DFT (PBEsol) run on chromium gallium carbide (Cr2GaC) (R3m) finished: formation energy = -0.20 eV/atom
r2SCAN meta-GGA run on CrFe4Pd (F-43m) finished: formation energy = 0.24 eV/atom
RPA@PBEsol run on Pt2B (P4/mmm) (remark: doubtful: it includes the strain energy of another functional's geometry) finished: formation energy = -0.07 eV/atom
DFT-LDA run on Ga3AlPSb3 (Pmm2) (remark: doubtful: it includes the strain energy of another functional's geometry) finished: formation energy = -0.18 eV/atom
DFT (PBEsol) run on Mg4HgO5 (C2/m) finished: formation energy = -2.22 eV/atom
PET-OMAD-S (machine-learned potential) run on La3YP4 (Pm-3m) finished: formation energy = -1.45 eV/atom
r2SCAN meta-GGA run on Ti5Ir (P4/mmm) finished: formation energy = -0.34 eV/atom
MACE-MPA-0 (machine-learned potential) run on TiMoZn4 (P4/mmm) (remark: doubtful: it relaxed to a cell whose proportions differ from the given one's by over 8%) finished: formation energy = -0.04 eV/atom
DFT-LDA run on Ti7In (Fm-3m) (remark: doubtful: it includes the strain energy of another functional's geometry) finished: formation energy = 0.00 eV/atom
MACE-MPA-0 (machine-learned potential) run on Cd2HfO4 (Cmmm) finished: formation energy = -2.17 eV/atom
r2SCAN meta-GGA run on Zn5S3Te2 (R3m) finished: formation energy = -0.75 eV/atom
r2SCAN meta-GGA run on LiCaN (P42/mmc) finished: formation energy = -0.79 eV/atom; vs experiment: LiCaN (Pnma): formation enthalpy -217 kJ/mol (powder, high-temperature oxide melt drop solution calorimetry)